In7P2As3Sb2 (space group No. 160), -2.25% uniaxial strain along [1-100], other dimensions held
functional: GGA-PBEsol
remark: without LO-TO splitting
top zone-centre optical mode: 311 cm-1

Sn3InAu4 (space group No. 25), on the lattice of Au4AgSn3
functional: GGA-PBEsol
remark: without LO-TO splitting
top zone-centre optical mode: 181 cm-1

rhombohedral bismuth (space group No. 166), -1.6% biaxial strain in the (11-20) plane
functional: HSE
remark: without LO-TO splitting
top zone-centre optical mode: 116 cm-1
experimental value: unstrained Bi (rhombohedral (A7), R-3m): highest zone-centre phonon = 98 cm⁻¹ (Raman)

Al6N2P2SbAs (space group No. 1)
functional: GGA-PBEsol
remark: without LO-TO splitting
top zone-centre optical mode: 662 cm-1

Ru2Al3 (space group I4/mmm), -1% uniaxial strain along [100]
functional: HSE
remark: without LO-TO splitting
top zone-centre optical mode: 420 cm-1

Al4GeO8 (space group C2/m), +2% uniaxial strain along [100]
functional: GGA-PBEsol
remark: without LO-TO splitting
top zone-centre optical mode: 878 cm-1

Ir3Cr (space group No. 221)
functional: vdW-DF2
remark: without LO-TO splitting
top zone-centre optical mode: 155 cm-1

epsilon-tantalum mononitride (space group No. 189), -0.8% biaxial strain in the (0001) plane
functional: HSE
remark: without LO-TO splitting
top zone-centre optical mode: 732 cm-1

CaSr7P4 (space group No. 160)
functional: PET-MAD-S 1.6 (machine-learned potential)
remark: without LO-TO splitting
top zone-centre optical mode: 268 cm-1

RbCsHOCl (space group No. 1), +1.5% biaxial strain in the (001) plane, other dimensions held
functional: HSE
remark: doubtful: the cell may not be fully relaxed; without LO-TO splitting
top zone-centre optical mode: 3851 cm-1

NbCo3Al2 (space group P4/mmm)
functional: HSEsol
remark: without LO-TO splitting
top zone-centre optical mode: 407 cm-1

Cu4AgTi (space group No. 216), +1.5% shear strain between [001] and [110]
functional: EAM (force field)
remark: without LO-TO splitting
top zone-centre optical mode: 357 cm-1

SnInSb (space group No. 216), on the lattice of InSnBi
functional: PET-OMat-S (machine-learned potential)
remark: without LO-TO splitting
top zone-centre optical mode: 81 cm-1

GeSi5C5Sn (space group No. 156), at 20 GPa
functional: GFN1-xTB (tight binding)
remark: without LO-TO splitting
top zone-centre optical mode: 949 cm-1

AuCuEr2 (space group No. 225)
functional: GGA-PBEsol
remark: without LO-TO splitting
top zone-centre optical mode: 117 cm-1

NiRhP (space group No. 216)
functional: r²SCAN
remark: without LO-TO splitting
top zone-centre optical mode: 343 cm-1

HgMg3O4 (space group No. 25)
functional: MACE-MPA-0 (machine-learned potential)
remark: without LO-TO splitting
top zone-centre optical mode: 553 cm-1

Cu2ScGdO2Te2 (space group No. 99)
functional: HSE
remark: without LO-TO splitting
top zone-centre optical mode: 490 cm-1

AgNb5 (space group No. 65), +3% uniaxial strain along [100]
functional: GGA-PBEsol
remark: without LO-TO splitting
top zone-centre optical mode: 231 cm-1

ScCsS2O8 (space group No. 164)
functional: DFT-LDA
remark: without LO-TO splitting
top zone-centre optical mode: 1291 cm-1

CuIrLaCa (space group No. 156)
functional: GGA-PBEsol
remark: without LO-TO splitting
top zone-centre optical mode: 222 cm-1

PbCaSr2Te4 (space group No. 10), +1.5% uniaxial strain along [001]
functional: BEEF-vdW
remark: without LO-TO splitting
top zone-centre optical mode: 164 cm-1

Cu2YLaO4 (space group No. 164)
functional: r²SCAN+D3(BJ)
remark: without LO-TO splitting
top zone-centre optical mode: 728 cm-1

rhombohedral tungsten disulphide
functional: PET-OMat-S+D3(BJ) (machine-learned potential)
remark: without LO-TO splitting
top zone-centre optical mode: 425 cm-1
experimental value: WS2 (P63/mmc): highest zone-centre phonon = 438 cm⁻¹ (at 300 K, by infrared reflectance, on a pressed pellet)